DFT results

## Hf2InN (P63/mmc)
HSE12s+SOC results
calculated band gap Eg: 0.00 eV

## HgMgLi2F6 (R3)
PBEsol results
electron effective mass m*: 0.62 m_e

## V3IrPt2 (C2/m)
PBEsol results
bulk elastic modulus: 282 GPa

## CuAuZr (I4mm)
r2SCAN results
single-crystal elastic constant C13: 125.8 GPa
single-crystal elastic constant C33: 235.2 GPa
single-crystal elastic constant C44: 54.12 GPa
free-carrier plasma energy averaged over all directions: 2.068 eV
ħω_p,ab: 2.283 eV
c-axis Drude plasma frequency: 1.553 eV

## γ-copper(I) iodide
PET-OMAD-S (machine-learned potential) results
remark: without LO-TO splitting
highest Γ-point phonon frequency: 144 cm-1
experiment: highest zone-centre phonon = 133.3 cm⁻¹ (zinc blende (gamma), single crystal, 10 K, first-order Raman scattering)

## In2IClBr4 (P1)
HSE06+D3 results
volume per atom: 33.7 Å³ per atom

## MgScCu4 (F-43m)
PBEsol results
Poisson's ratio νH in the Hill approximation: 0.286
longitudinal wave velocity of the polycrystalline aggregate: 5.513 km s⁻¹
transverse acoustic velocity vT in polycrystalline form: 3.020 km s⁻¹
Debye temperature ΘD from the average sound velocity: 415.2 K

## ZnMg5O6 (P31m)
PET-OMAD-S (machine-learned potential) results
volume per atom: 11.9 Å³ per atom

## MgGe2O5 (Cmcm)
HSE06 results
electron effective mass m*: 0.33 m_e

## CsClF2 (C2/m)
PBEsol results
bulk elastic modulus: 11 GPa

## MgCN2 (Pnma), at 3 GPa
r2SCAN results
lowest zone-center optical phonon frequency (negative if imaginary): 115.3 cm-1
orientation-averaged phonon thermal conductivity at 300 K: 17.74 W/(m K)
κl,avg (300 K, no isotope scattering): 18.41 W/(m K)

## MgAgScTe3 (Cm)
r2SCAN results
lowest zone-center optical phonon frequency (negative if imaginary): 30.86 cm-1

## Al3BSb3As (Amm2)
LDA results
calculated band gap Eg: 0.35 eV

## Sb2Te (P4/nmm)
rVV10 results
volume per atom: 32.8 Å³ per atom

## D022 vanadium trialuminide, ε_[100] = -1.6%, uniaxial
TM results
average DOS within approximately ±0.2 eV of the Fermi level: 0.232 states/eV per atom
⟨vF⟩: 2.048 10⁵ m/s
E(ε) − E(0): 2.277 meV atom⁻¹
uniaxial stress (+ tensile, − compressive): -3.083 GPa

## indium niobate (P2/c), under an applied pressure of 8 GPa
r2SCAN results
volume per atom: 11.6 Å³ per atom
experiment: InNbO4 (P2/c) at ambient pressure: volume = 11.96 Å³/atom (diffraction)

## RuSrP (P4/nmm), -0.8% equibiaxial strain in (001)
PBEsol results
average DOS within approximately ±0.2 eV of the Fermi level: 0.587 states/eV per atom
E(ε) − E(0): 1.677 meV atom⁻¹
mean biaxial stress (tension positive): -1.468 GPa

## CsGeFBr2 (P2_1/m)
LDA results
electron effective mass m*: 0.62 m_e

## Al5B2P2N5 (R3m)
r2SCAN results
mass density: 3.095 g/cc
mean NN distance: 1.843 Å
lattice parameter a: 3.098 Å
lattice parameter c: 55.85 Å
average distance from the N site to its first coordination shell: 1.849 Å

## AcSr2NaTeSe3 (Pm)
MACE-MPA-0 (machine-learned potential) results
transverse acoustic velocity vT in polycrystalline form: 2.122 km s⁻¹
Debye temperature ΘD from the average sound velocity: 219.7 K

## Cu4Ti3Si2 (P-62m)
r2SCAN results
remark: doubtful
phonon-limited in-plane resistivity ρab at 300 K: 80.08 uOhm cm
c-axis electron-phonon resistivity at 300 K: 63.89 uOhm cm
electron-phonon interaction constant lambda: 0.303
electronic mean free path ℓ at 300 K: 4.091 nm

## W4MoC5 (Amm2)
vdW-DF2 results
volume per atom: 11.1 Å³ per atom

## Ta5Nb (P4/mmm)
MACE-MPA-0 (machine-learned potential) results
lowest zone-center optical phonon frequency (negative if imaginary): 51.36 cm-1

## AlCrF6 (R-3)
r2SCAN results
remark: doubtful
hole eff. mass (directional harmonic avg.): 5.414 m_e